Compound	Space group	Case	measured	Theory	Remark	Result
HfTiCu2Ge4	P4mm	W substituting for Ti, 1 in 4	-	r²SCAN	-	lattice parameter along the a axis 3.709 Å; unit-cell parameter c 8.965 Å; ⟨d_NN⟩ (dopant site, 12-fold coordination) 2.817 Å; volume change per atom -0.581 %
(10-10)-oriented hexagonal Ag1 In1 surface	P6/mmm, No. 191	t_film = 8.2 Å	-	PET-OMat-S (machine-learned potential)	-	surface energy per unit area 0.42 J m-2
(100)-oriented tetragonal Al1 Co1 Ge1 surface	P4/nmm, No. 129	t_film = 9.7 Å	-	r²SCAN	-	work function 4.78 eV
(001)-oriented triclinic Li1 Na3 O5 W1 surface	P-1, No. 2	t_film = 14.1 Å	-	HSE	-	conduction band minimum below the vacuum level 0.92 eV
monoclinic Nb1 S10 W4	Cm, No. 8	neutral sulfur vacancy (site 6 of 10), 30-atom simulation cell	-	r2SCAN+D3(BJ)	-	mean outward relaxation of the nearest neighbours around the defect -0.025 Å; greatest distance moved by any host atom 0.130 Å
tetragonal Au2 Hf2 In1	P42/mnm, No. 136	-	-	PET-OMat-S (machine-learned potential)	without LO-TO splitting	maximum zone-center phonon frequency (no LO-TO splitting) 168 cm^-1
Ga5As3Se3	Pmm2	-	-	HSE	-	B_0 49 GPa
(0001)-oriented rhombohedral P1 Pt6 Y2 surface	R-3m, No. 166	t_film = 11.3 Å	-	HSE	doubtful	work function 4.67 eV
fergusonite LaNbO4	C2/c, No. 15	indium dopant on a niobium site, sublattice concentration 1/4	-	DFT-LDA	doubtful: it includes the strain energy of another functional's geometry	energy of substitution 9.65 eV
(110)-oriented tetragonal Al4 Nb1 Ru5 surface	P4/mmm, No. 123	t_film = 6.4 Å	-	HSE	doubtful: it includes the strain energy of another functional's geometry	surface energy per unit area 2.59 J m-2
trigonal Cs2 H6 Li1 Mn1	P-3m1, No. 164	oxygen dopant on a hydrogen site, O doping level: 8.33%	-	TASK	-	net spin magnetisation per cell 5 Bohr magnetons; maximum local spin moment 3.059 Bohr magnetons
cubic Nb1 Ru2 Zr1	Fm-3m, No. 225	-	-	rev-vdW-DF2	-	average DOS within approximately ±0.2 eV of the Fermi level 0.982 states/eV per atom; average v_F 3.461 10⁵ m/s
rhombohedral In1 Ni8 Sc3	R3m, No. 160	magnesium dopant on an indium site, sublattice concentration 1/4	-	HSE	doubtful: it includes the strain energy of another functional's geometry	energy of substitution 0.16 eV
(100)-oriented orthorhombic Co1 Mn1 surface	Pmma, No. 51	t_film = 5.8 Å	-	CHGNet 0.3.0 (machine-learned potential)	-	surface energy per unit area 1.38 J m-2
(110)-oriented tetragonal Br1 I1 Li2 surface	I-42d, No. 122	t_film = 10.7 Å	-	r2SCAN+D4	-	conduction band minimum below the vacuum level 1.73 eV
BaCaAu2As2	P-3m1	(11-20) surface, 8.9 Å film	-	MS1	-	work function 3.24 eV
(010)-oriented monoclinic Cd2 O1 S1 surface	Cm, No. 8	t_film = 5.8 Å	-	r2SCAN+D3(BJ)	-	surface energy per unit area 0.76 J m-2
cubic In2 O1 Sc6	Fm-3m, No. 225	lead dopant on an indium site, sublattice concentration 1/8	-	r2SCAN+SOC	doubtful: it includes the strain energy of another functional's geometry	energy of substitution 0.19 eV
orthorhombic Fe5 Ni3	Cmmm, No. 65	-	-	GGA-PBEsol	-	ΔH_f 0.01 eV/atom
trigonal Cd1 Mg3 S8 Zn4	P3m1, No. 156	-	-	DD-r2SCANH	-	computed largest energy gap near the Fermi level 3.641 eV; computed electronic gap between occupied and empty levels 3.641 eV
Cd2Zn5S6Te	R3m	neutral Zn vacancy (site 2 of 5), 42-atom cell	-	r2SCAN+D4	doubtful: the moment doesn't fit the electron count, so bands are partly filled on this k-mesh	net spin magnetisation per cell 1 Bohr magnetons; maximum local spin moment 0.252 Bohr magnetons
orthorhombic Ag2 Ca1	Imma, No. 74	-	-	mBEEF	-	average DOS within approximately ±0.4 eV of the Fermi level 0.392 states/eV per atom
Chevrel-phase SrMo6S8	-	-	volume = 18.81 Å³/atom (diffraction)	MACE-MPA-0 (machine-learned potential)	-	cell volume per atom 19.2 Å^3/atom
orthorhombic Hg1 La1 Pd2 Zn1	F222, No. 22	-	-	GGA-PBEsol	-	cell volume per atom 20.2 Å^3/atom